{"formula": "TiCo₂IrSi₅ (titanium cobalt iridium silicide)", "sg": "P3m1", "xc": "HSE03", "mean density of states in a window of roughly ±0.2 eV centred on E_F [states/eV per atom]": 0.382}
{"formula": "BaNiCu2", "sg": "R3m", "xc": "GGA-PBEsol", "average volume per atom [Å³ per atom]": 19.9}
{"formula": "Hf4AuHgC2", "sg": "P-6m2", "xc": "WC", "mean density of states in a window of roughly ±0.2 eV centred on E_F [states/eV per atom]": 0.515}
{"formula": "Pb2CGe", "sg": "R3m", "case": "+1.5% uniaxial strain along [0001]", "xc": "r²SCAN", "average lateral strain [%]": -0.354}
{"formula": "C₂₀H₁₀Cl₈O₄", "sg": "P-1", "xc": "SevenNet-l3i5+D3(BJ) (machine-learned potential)", "incompressibility [GPa]": 10}
{"formula": "C12H16CdN2S8", "sg": "C2/m", "case": "+1.6% biaxial strain in the (010) plane", "xc": "HSE06+D3(BJ)", "calculated lowest direct bandgap [eV]": 2.395}
{"formula": "Ba6NiCu", "sg": "P-31c", "xc": "HSE", "incompressibility [GPa]": 12}
{"formula": "V₅Se₄ (vanadium selenide)", "sg": "I4/m", "case": "with the lattice vectors of Cr₅Se₄", "xc": "GGA-PBEsol", "calculated VBM–CBM gap [eV]": 0.00}
{"formula": "RaMgSbH", "sg": "P3m1", "xc": "GGA-PBEsol", "remark": "without LO-TO splitting", "highest optical phonon frequency at Γ [cm-1]": 978}
{"formula": "Fe₂PtNi₅ intermetallic", "sg": "Cmmm", "case": "(001) biaxial strain, ε = +0.5%", "xc": "GGA-PBEsol", "average volume per atom [Å³ per atom]": 11.3}
{"formula": "InGa₂Al₃P₆ (indium gallium aluminum phosphide)", "sg": "R3", "xc": "r²SCAN", "orientationally averaged effective hole mass (harmonic average) [m_0]": 0.340, "VRH shear modulus G [GPa]": 49.38, "Hill Young's modulus E_H [GPa]": 124.3, "c11 [GPa]": 158.5, "c12 [GPa]": 57.64}
{"formula": "Ag₂Cd₂InGa intermetallic", "sg": "Pm", "case": "(001) biaxial strain, ε = +2.4%", "xc": "HSE", "remark": "doubtful: it relaxed to a cell whose proportions differ from the given one's by over 8%", "calculated VBM–CBM gap [eV]": 0.00}
{"formula": "UIr2Si2", "sg": "I4/mmm", "xc": "rVV10", "total magnetic moment per atom [μB per atom]": 0.00}
{"formula": "Ta₄V₆SnSi (tantalum vanadium tin silicide)", "sg": "P-3m1", "xc": "PET-OMat-S (machine-learned potential)", "average volume per atom [Å³ per atom]": 15.5}
{"formula": "AuAgSn₄ intermetallic", "sg": "Imma", "xc": "r²SCAN", "mean density of states in a window of roughly ±0.4 eV centred on E_F [states/eV per atom]": 0.406}
{"formula": "Ni₂Mo₃O₈ (nickel molybdenum oxide)", "sg": "P6₃mc", "case": "(0001) biaxial strain, ε = +2%", "xc": "MS-PBEl", "remark": "doubtful: a label or description may not fit the structure that was computed", "mean density of states in a window of roughly ±0.4 eV centred on E_F [states/eV per atom]": 0.298, "spin polarization ratio near the Fermi energy [%]": -53.14, "maximum site-projected spin moment [Bohr magnetons]": 1.645, "measured": "unstrained Ni2Mo3O8 (hexagonal, polar honeycomb M2Mo3O8 type, P63mc): ordered moment = 1.1 μB (single crystal, for Ni, 2 K, single-crystal neutron diffraction)"}